With TM, we obtain for orthorhombic TaMo2Mn (space group Immm) an electronic density of states near the Fermi level (within about 0.2 eV) of 0.634 states/eV per atom and a Fermi-surface average of vF of 5.507 10⁵ m/s. With HISS+SOC, we obtain for monoclinic KInS (space group P21/m) (biaxially strained by +2% in the (001) plane) a theoretical band gap of 1.57 eV. With DFT (LDA), we obtain for VMoCu2Al2 (space group P4mm) an electronic density of states near the Fermi level (within about 0.4 eV) of 0.518 states/eV per atom. Calculations on C15 NaPt2 with DFT-PBEsol yield a theoretical band gap of 0.00 eV. Calculations on monoclinic Hg3NBr3 (space group Pm) with hybrid DFT (HSE06) yield a theoretical direct gap Eg,dir of 1.262 eV. With DFT (r2SCAN), we obtain for orthorhombic CoNi7 (space group Cmmm) a volumetric mass density of 9.199 g/cm³, a nearest-neighbor distance averaged over all atoms of 2.455 Å, a length of lattice vector a of 4.934 Å, a cell length b of 13.94 Å, a c lattice constant of 4.933 Å and a mean distance between the nickel site and the 12 closest atoms of 2.465 Å. With HISS, we obtain for K4Na2PSb (space group P-6m2) an average volume per atom of 34.1 Å3/atom. Calculations on hexagonal BaSrMg4Ag6 (space group P6/mmm) (biaxially strained by +4.5% in the (10-10) plane) with rVV10 yield an electronic density of states near the Fermi level (within about 0.4 eV) of 0.482 states/eV per atom. With DFT-PBEsol, we obtain for monoclinic Sc3InN4 (space group C2/m) an average volume per atom of 11.5 Å3/atom. With DFT (r2SCAN), we obtain for rhombohedral Cd3MgS2Te2 (space group R3m) (remark: without LO-TO splitting) a highest-frequency Γ mode without LO–TO splitting of 363 1/cm. With DFT (r2SCAN), we obtain for SrB2PtO6 (space group R-3) (at 4 GPa) a theoretical band gap of 2.77 eV. Calculations on trigonal selenium (space group P3121) (biaxially strained by +4.5% in the (0001) plane) with PET-OMat-S+D3(BJ) (machine-learned potential) yield an E_strain of 9.067 meV atom⁻¹ and a half-trace of the in-plane stress tensor (compression negative) of 1.155 GPa. Calculations on orthorhombic K4SiGeSb4 (space group I222) with SevenNet-0 (machine-learned potential) yield an incompressibility of 12 GPa. As measured, Bi2OS2 (P4/nmm) has an optical gap of 0.99 eV (from a Tauc plot that assumes a direct transition, at an unstated temperature, by diffuse reflectance, on a powder). With HSE06+D3(BJ), we obtain for tetragonal Bi2OS2 (space group P4/nmm) a theoretical direct gap Eg,dir of 1.384 eV. With SCAN, we obtain for orthorhombic Zr5Al (space group Cmmm) an electronic density of states near the Fermi level (within about 0.2 eV) of 1.056 states/eV per atom. With MACE-MPA-0 (machine-learned potential), we obtain for tetragonal CsSnI3 (cesium tin iodide) (space group I4/mcm) a lowest Γ-point phonon frequency excluding acoustic modes (imaginary reported as negative) of -36.64 1/cm. Calculations on NbSi2C3 (space group P63mc) with MACE-MPA-0 (machine-learned potential) yield an elastic stiffness constant C44 of 60.06 GPa, a VRH Poisson's ratio of 0.288, a polycrystalline longitudinal sound velocity of 7.661 km s⁻¹, a S-wave velocity of the polycrystalline material of 4.182 km s⁻¹ and a ΘD (elastic) of 609.2 K. Calculations on monoclinic GaAlIn2As2PSb (space group Pm) with PET-OMat-S (machine-learned potential) yield an incompressibility of 53 GPa. With DFT-PBEsol, we obtain for tetragonal Hf2Ta2CN3 (space group P4mm) an electronic density of states near the Fermi level (within about 0.2 eV) of 0.318 states/eV per atom, a Voigt–Reuss–Hill shear modulus of 174.4 GPa, a VRH-averaged elastic modulus E of 440.0 GPa, an elastic stiffness constant C11 of 545.3 GPa, an elastic stiffness constant C12 of 279.4 GPa and an elastic stiffness constant C13 of 125.6 GPa. With rVV10, we obtain for rhombohedral TiTeHI (space group R3m) (same cell size and shape as TiSeHI) (remark: without LO-TO splitting) a highest-frequency Γ mode without LO–TO splitting of 853 1/cm. With PET-OMat-S (machine-learned potential), we obtain for orthorhombic Hf2ZrTa3Cr6 (space group Cmmm) an average volume per atom of 16.0 Å3/atom. Calculations on monoclinic Hf2ZnN (space group C2/m) with r²SCAN+SOC yield an electronic density of states near the Fermi level (within about 0.4 eV) of 0.364 states/eV per atom. Calculations on trigonal Zr2C (dizirconium carbide) (space group P-3m1) with DFT-PBEsol yield an electronic density of states near the Fermi level (within about 0.2 eV) of 0.694 states/eV per atom and a Fermi-surface average of vF of 2.873 10⁵ m/s. Calculations on orthorhombic Ti2WNi (space group Immm) with optPBE-vdW yield an electronic density of states near the Fermi level (within about 0.4 eV) of 0.706 states/eV per atom.